Computed values

- monoclinic ordered CuGaTe1.5S0.5 [No. 5]: r2SCAN+rVV10 calculated bandgap energy 0.8 eV
- zinc-blende GaAs [F-43m]: DD-r2SCANH with spin-orbit coupling calculated bandgap energy 1.2 eV; vs experiment: band gap = 1.42 eV (sphalerite, 298 K)
- tetragonal thulium vanadate (TmVO4) [No. 88]: r2SCAN meta-GGA (remark: 4f levels left out) calculated bandgap energy 3.0 eV; vs experiment: TmVO4 (I41/amd): band gap = 3.7 eV (optical measurement)
- CaV2O6 [C2/m]: r2SCANh calculated bandgap energy 4.2 eV
- orthorhombic CsErZnTe3 [No. 63]: r2SCAN meta-GGA (remark: 4f levels left out) calculated bandgap energy 1.8 eV; vs experiment: band gap = 2.12 eV (orthorhombic, approximate)
- hexagonal Rb8SnO6 [No. 185]: HSE06 hybrid DFT calculated bandgap energy 2.5 eV
- orthorhombic Na2Mg3F8 [No. 63]: r2SCAN+rVV10 calculated bandgap energy 7.1 eV
- orthorhombic Mg2HgTe3 [No. 44]: DD-RSH-CAM with spin-orbit coupling calculated bandgap energy 2.2 eV
- delafossite LuAgO2 [No. 166]: HSE06 hybrid DFT calculated bandgap energy 3.5 eV
- tetragonal BaPd4Sn2 [No. 140]: r2SCAN meta-GGA calculated bandgap energy 0.0 eV
- monoclinic RbSnH [No. 11]: HSE06 with spin-orbit coupling calculated bandgap energy 0.9 eV
- layered perovskite distrontium ruthenate: revTPSS calculated bandgap energy 0.0 eV
- tetragonal Ag2Pd14Te9 [No. 87]: HSE06 hybrid DFT calculated bandgap energy 0.0 eV
- monoclinic Ta2Nb5Mo4 [No. 12]: r2SCAN meta-GGA calculated bandgap energy 0.0 eV
- monoclinic Na2ZrS3 [No. 12]: DD-r2SCANH with spin-orbit coupling calculated bandgap energy 3.2 eV
- orthorhombic NbW [No. 65]: r2SCAN meta-GGA calculated bandgap energy 0.0 eV
- rhombohedral Y2CSe [No. 166]: HSE06 hybrid DFT calculated bandgap energy 0.4 eV
- Nb2O2(Se2O5)(SeO3)2 [Pc]: r2SCAN+rVV10 calculated bandgap energy 3.0 eV
- cubic lanthanum zirconate (La2Zr2O7) [No. 227]: HSEsol calculated bandgap energy 5.6 eV
- orthorhombic Sc6MgRu5 [No. 71]: r2SCAN meta-GGA calculated bandgap energy 0.0 eV
- γ-tellurium dioxide: an optimally tuned hybrid with spin-orbit coupling calculated bandgap energy 4.7 eV; vs experiment: TeO2 (amorphous): optical gap = 3.44 eV
- M'-gadolinium tantalate: HSE06 hybrid DFT calculated bandgap energy 5.7 eV
- bridgmanite (magnesium metasilicate) [No. 62]: DD-r2SCANH calculated bandgap energy 10.0 eV; vs experiment: MgSiO3 (enstatite, Pbca): band gap = 8.8 eV (300 K, normal-incidence specular reflectance)
- orthorhombic ordered MgSn0.5Si0.5N2 [No. 31]: HSE06 hybrid DFT calculated bandgap energy 3.1 eV